Simulation summary

Fe<sub>2</sub>CoB<sub>2</sub> (P4/mbm)
functional: r2SCAN
maximum local magnetic moment: 2.35 μ_B
magnetisation μ<sub>0M</sub>: 1.68 T
magnitude of the spin polarisation P at the Fermi energy: 45 %
E(lowest non-FM order) − E(FM): 116 meV per magnetic atom

GdGe39AsSe32S7 (P1)
functional: r2SCAN
calculated electronic band gap: 1.36 eV

zirconium silicon sulfide (P4/nmm)
functional: PBEsol
bulk elastic modulus: 141 GPa
expt.: bulk modulus 141 GPa (tetragonal PbFCl-type, high-pressure synchrotron XRD)

ScZr<sub>6</sub>TaC<sub>8</sub> (Fm-3m)
functional: r2SCAN
area-averaged γ of the equilibrium crystal shape (ECS): 1.67 J m-2
Wulff area fraction of the main facet family: 100 %
equilibrium crystal shape (ECS) flatness: 1
elongation of the equilibrium morphology: 1
Wulff crystal sphericity: 0.81
formation energy of a 5-nanometer particle: -0.748 eV per atom

TaSiAs (P4/nmm)
functional: r²SCAN+rVV10
ΔH<sub>f</sub>: -0.57 eV per atom

ZnSn<sub>3</sub>O<sub>7</sub> (P-1)
functional: HSE06
mean atomic volume: 11.9 Å³/atom

Ba<sub>3</sub>La<sub>5</sub>Ga<sub>12</sub> (R-3m)
functional: r²SCAN+rVV10
maximum local magnetic moment: 0.12 μ_B
magnetisation μ<sub>0M</sub>: 0.01 T
magnitude of the spin polarisation P at the Fermi energy: 6 %

antimony telluride (Pmma)
functional: r²SCAN+rVV10
G: 18 GPa
elastic modulus: 44 GPa
expt.: Sb2Te3 (R-3m): shear modulus 18 GPa (polycrystal, 300 K, resonant ultrasound), Young's modulus 45 GPa (polycrystal, 300 K, resonant ultrasound)

Na<sub>6</sub>Ca(SO<sub>4</sub>)<sub>4</sub> (C2)
functional: r²SCAN+rVV10
net spin moment: 0.00 μB per atom

ZrNbMn<sub>2</sub>FeSi (Cmc2<sub>1</sub>)
functional: r2SCAN
maximum local magnetic moment: 2.44 μ_B
magnetisation μ<sub>0M</sub>: 0.00 T
magnitude of the spin polarisation P at the Fermi energy: 0.00 %
E(lowest non-FM order) − E(FM): -37 meV per magnetic atom

RbAg<sub>7</sub>Bi<sub>8</sub>F<sub>32</sub> (P4/mmm)
functional: r²SCAN0
ΔH<sub>f</sub>: -2.22 eV per atom

NbVO5 (P4/n)
functional: HSE06
calculated minimum direct band gap: 3.42 eV